Within DFT (PBE), the (11-20) surface of InGaBi2 (P3m1) (9.4 Å film) is found to have an electron affinity of 3.90 eV.
Within r²SCAN+D4, BiSb3Se2Te4(010) (#8) (4.2 Å film) is found to have an electron affinity of 3.45 eV.
Within PBE+D4, ordered In0.5Ga0.5As0.5Sb0.5(11-20) (#156) (4.4 Å film) is found to have an electron affinity of 3.64 eV.
A sheet of tungsten disulfide (WS2) (#194) (5 layers) was studied in HSE06@PBE, where its electron affinity equals 3.78 eV. When WS2 (R3m) is measured, the electron affinity is 3.62 eV (film, 1 layer, inverse photoemission with UPS).
A sheet of α-GeSe (Pnma) (3 layers) was studied in HSE06@PBE, where its electron affinity equals 3.43 eV. Experimentally, GeSe (Pnma) has an electron affinity of 4.27 eV (ionisation energy less the band gap).
rock-salt yttrium nitride(110) (#225) (20.8 Å film) was studied in HSE06@PBE (remark: doubtful: the step to a band edge, which was taken from another method's bands, may not hold here), where its electron affinity equals 2.48 eV.
Within HSE06@PBE, ordered Mg0.5Zn0.5O(11-20) (#187) (8.8 Å film) is found to have an electron affinity of 3.39 eV.
A (110)-oriented surface of orthorhombic tridymite (silica) (#20) (13.1 Å film) was studied in DFT (PBE), where its electron affinity equals 4.72 eV. Experiment gives SiO2 (phase not stated) an electron affinity of 0.9 eV.